formula  symmetry  theory  remark  result  measured
cesium dihydrogen phosphate  P2₁/m  vdW-DF3-opt2  -  modulus of elasticity in shear (isotropic) 11.8 GPa; Young's modulus (isotropic average) 30.8 GPa; Poisson coefficient ν in the isotropic approximation 0.304; stiffness matrix element C11 90.7 GPa; stiffness matrix element C12 14.9 GPa; stiffness matrix element C13 11.1 GPa  -
hexagonal Pd2Ge  P-62m  MS2  -  net spin moment 0.0 μ_B/atom  -
CeRhAs  Pnma  r2SCAN+D3  -  formation enthalpy -1.3 eV/atom  -
Heusler Ru₂MnGa  Fm3̄m  r2SCAN+D4  -  lattice parameter a 5.944 Å  a = 5.992 Å (L21, 298 K)
NaCl-type rubidium iodide  -  hybrid DFT (HSE06)  without LO-TO splitting  ω_max(Γ) 67 1/cm  RbI (Fm-3m): highest zone-centre phonon 76 cm⁻¹ (film, far-infrared transmission)
Ba₆SbB₃S₁₂  P2₁/c  DFT (LDA)  -  mean atomic volume 24 Å^3/atom  volume 25.59 Å³/atom (293 K, diffraction)
monoclinic zinc diarsenide  -  r2SCAN+D3  -  mean atomic volume 23 Å^3/atom  volume 23.29 Å³/atom (diffraction)
L21 Cu₂NiSn  -  DFT-PBEsol  -  net spin moment 0.0 μ_B/atom  -
BaSn2S5  Pccn  r2SCAN+D3  -  formation enthalpy -1.0 eV/atom  -
Zr₂Ag  I4/mmm  DFT (r2SCAN)  -  mean atomic volume 21 Å^3/atom  volume 21.08 Å³/atom (diffraction)
U3Si  I4/mcm  HSEsol  -  mean atomic volume 19 Å^3/atom  volume 19.77 Å³/atom (diffraction)
magnesium aluminate spinel  Fd3̄m  HSE06+D3  -  lattice parameter a 8.015 Å  a = 8.08 Å (fcc, 298 K)